{"formula": "NbWMoSi6", "sg": "Fmm2", "xc": "PBE", "density of states within about 0.2 eV of the Fermi energy [states/eV per atom]": 0.290}
{"formula": "TiGa", "sg": "#129", "xc": "WC", "density of states within about 0.2 eV of the Fermi energy [states/eV per atom]": 0.920, "Fermi-surface average of vF [10⁵ m/s]": 2.705}
{"formula": "ferrous sulfide", "sg": "#129", "xc": "r2SCAN", "remark": "not the ground state; doubtful: it relaxed to a cell whose proportions differ from the given one's by over 8%", "density of states within about 0.2 eV of the Fermi energy [states/eV per atom]": 0.580, "Fermi-surface average of vF [10⁵ m/s]": 3.249, "degree of spin polarisation around EF [%]": -56.10, "max. atomic spin moment ms [μB]": 3.460, "experiment": "FeS (P-62c): ordered moment = 3.21 μB (for Fe)"}
{"formula": "WMoN", "sg": "#109", "case": "-1% uniaxial strain parallel to [110]", "xc": "PBE", "density of states within about 0.2 eV of the Fermi energy [states/eV per atom]": 0.633, "strain energy per atom [meV per atom]": 1.498, "uniaxial stress σ (positive in tension) [GPa]": -3.829}
{"formula": "PdNiSn2", "sg": "#164", "xc": "PBE+rVV10L", "density of states within about 0.2 eV of the Fermi energy [states/eV per atom]": 0.528, "Fermi-surface average of vF [10⁵ m/s]": 7.074}
{"formula": "TaNbAsP", "sg": "Pmm2", "case": "+1.5% biaxial strain in the (001) plane", "xc": "revTPSS", "remark": "doubtful", "density of states within about 0.2 eV of the Fermi energy [states/eV per atom]": 0.100}
{"formula": "TiTaCSi", "sg": "#160", "case": "pressurized to 6 GPa", "xc": "LAK", "density of states within about 0.2 eV of the Fermi energy [states/eV per atom]": 0.507, "Fermi-surface average of vF [10⁵ m/s]": 5.002}
{"formula": "MgY4ScIr2", "sg": "R-3m", "xc": "PBE", "density of states within about 0.2 eV of the Fermi energy [states/eV per atom]": 0.801}
{"formula": "full-Heusler LiIrGa2", "case": "(001) plane strained biaxially by -3%", "xc": "vdW-DF-C09", "density of states within about 0.2 eV of the Fermi energy [states/eV per atom]": 0.395, "Fermi-surface average of vF [10⁵ m/s]": 7.763}
{"formula": "TiReGe", "sg": "P-62m", "xc": "r2SCAN", "density of states within about 0.2 eV of the Fermi energy [states/eV per atom]": 0.215}
{"formula": "Ga3Al2Sb4As", "sg": "R3m", "xc": "PBE", "remark": "doubtful", "density of states within about 0.2 eV of the Fermi energy [states/eV per atom]": 0.029}
{"formula": "B20 nickel monosilicide", "xc": "LAK", "density of states within about 0.2 eV of the Fermi energy [states/eV per atom]": 0.323}